HfO2 in P42/nmc, -1% uniaxial strain along [001] by GGA-PBEsol => calculated smallest direct gap 4.591 eV; vs measured: unstrained HfO2 (monoclinic, P21/c): smallest direct gap = 5.61 eV (powder, 300 K, diffuse reflectance)
Sb$_{2}$Te$_{3}$, 2D sheet by LDA => electron affinity 4.4 eV